DFT results

[r2SCAN+U] rhombohedral VTiO3 (R3c, no. 161), (11-20) slab: H adsorption energy at an anion site = -0.06 eV
[r2SCAN+rVV10] orthorhombic MnBrCl (Pmmn, no. 59): density = 3.42 g/cm3, energy relative to competing phases = 76 meV per atom, cohesive energy per atom = 3.45 eV atom⁻¹
[r2SCAN] Ni (Fm-3m): highest magnetic moment on any atom = 0.81 Bohr magnetons, μ_0M_s = 0.82 T, Fermi-level spin polarization magnitude = 76 %; vs experimental value: ordered moment 0.62 μB (for Ni, neutron scattering), saturation magnetisation 0.64 T (extrapolated to 0 K)
[r2SCAN] monoclinic Sc3GdS6 (P2_1/m, no. 11): heat of formation = -2.22 eV atom⁻¹
[r2SCAN] rhombohedral Lu3BiB4O12 (R3, no. 146): volume = 12.0 Å3/atom
[r2SCAN] rhombohedral Co8FeSc3 (R3m, no. 160): highest magnetic moment on any atom = 3.19 Bohr magnetons, μ_0M_s = 0.98 T, Fermi-level spin polarization magnitude = 66 %, E(lowest non-FM order) − E(FM) = 34 meV per magnetic atom
[r2SCAN] monoclinic Sn6Cu3Ir8Zr7Sc3Li4Sb4 (Cm, no. 8), (010) slab: vacuum work function = 3.60 eV
[r2SCAN] Cs3KLi2(PO4)2 (P1): volume = 15.9 Å3/atom
[r2SCAN+rVV10] monoclinic InZn5Cd4MgLiS12 (P2/m, no. 10): total magnetic moment per atom = 0.00 Bohr magnetons per atom
[r2SCAN+rVV10] orthorhombic CuRbSe (Pnma, no. 62): average surface energy γ_avg of the Wulff particle = 0.38 J/m^2, relative area of the most exposed facet family in the Wulff construction = 29 %, flatness of the equilibrium crystal shape = 1.01, elongation of the equilibrium morphology = 1.19, ECS sphericity = 0.94, formation energy ΔE_f for a 5 nm crystallite = -0.705 eV atom⁻¹
[r2SCAN] tetragonal Pt7Rh7Ru2Ta4 (P4/mmm, no. 123): total magnetic moment per atom = 0.00 Bohr magnetons per atom
[r2SCAN+rVV10] rhombohedral Rb2Ge2Se5 (R3, no. 146): density = 3.79 g/cm3, cohesive energy per atom = 3.36 eV atom⁻¹; vs experimental value: Rb2Ge2Se5 (phase not stated): density 4.04 g/cm³ (calculated from X-ray cell)
[r2SCAN+rVV10, at 300 K with vibrations] tetragonal Gd4PbSe3 (I4/mmm, no. 139): r2SCAN volume at room temperature including vibrational effects = 26.56 Å3/atom
[r2SCAN] orthorhombic HfCs2Te3 (Cmcm, no. 63): heat of formation = -1.25 eV atom⁻¹
[r2SCAN] Ba2RhPd (Cm): calculated energy band gap = 0.00 eV
[HSEsol] tetragonal Hg8Cu16Si7PoTe32 (P-42m, no. 111): total magnetic moment per atom = 0.00 Bohr magnetons per atom
[r2SCAN+rVV10] monoclinic NbXeF7 (P2_1/c, no. 14): total magnetic moment per atom = 0.00 Bohr magnetons per atom
[r2SCAN] SrLa7Cr4Ru4O24 (Pm): density = 7.06 g/cm3, energy relative to competing phases = 19 meV per atom, cohesive energy per atom = 6.16 eV atom⁻¹, D(E_F) = 0.14 per eV per atom
[r2SCAN] triclinic Ta7Ni3O20 (P-1, no. 2): density = 8.70 g/cm3, energy relative to competing phases = 40 meV per atom, cohesive energy per atom = 6.92 eV atom⁻¹
[HSE06] K12Hg2AsTe5 (R-3m): calculated E_g^dir = 1.83 eV
[r2SCAN] cubic In2Ir2Tm3Ho5 (F-43m, no. 216): heat of formation = -0.70 eV atom⁻¹
[r2SCAN] trigonal PbZr2O (P-3m1, no. 164): volume = 19.7 Å3/atom
[r2SCAN+U] tetragonal copper molybdate (P4_2/m, no. 84): density = 2.73 g/cm3, energy relative to competing phases = 73 meV per atom
[G0W0 with spin-orbit coupling] β-gallium(II) sulfide (P6_3/mmc, no. 194): calculated energy band gap = 2.71 eV; vs experimental value: band gap 2.4 eV (approximate)
[r2SCAN+rVV10] rock-salt SnTe (Fm-3m): density = 6.45 g/cm3, energy relative to competing phases = -39 meV per atom, cohesive energy per atom = 3.27 eV atom⁻¹, D(E_F) = 0.00 per eV per atom; vs experimental value: density 6.445 g/cm³ (cubic, 298 K), cohesive energy 568 kJ/mol (heats of formation)
[r2SCAN] orthorhombic Ni3Ge2 (Pnma, no. 62): rigidity modulus = 73 GPa, E = 193 GPa
[r2SCAN] tetragonal Ga6PtK (P4/nmm, no. 129), (201) slab: vacuum work function = 3.84 eV
[r2SCAN+U+rVV10] plumbojarosite (PbFe6S4O28H12): density = 3.65 g/cm3, energy relative to competing phases = -7 meV per atom; vs experimental value: density 3.7 g/cm³ (plumbojarosite)
[r2SCAN+rVV10] triclinic Cs2Sb2TeS3 (P-1, no. 2): heat of formation = -0.80 eV atom⁻¹
[r2SCAN] tetragonal Ta4MgC5 (I4/m, no. 87): B_0 = 295 GPa
[r2SCAN] monoclinic GaZnCdLiO4 (Pc, no. 7): density = 5.41 g/cm3, energy relative to competing phases = 22 meV per atom, cohesive energy per atom = 4.10 eV atom⁻¹
[r2SCAN] orthorhombic Ti7MnO16 (Pmm2, no. 25): B_0 = 197 GPa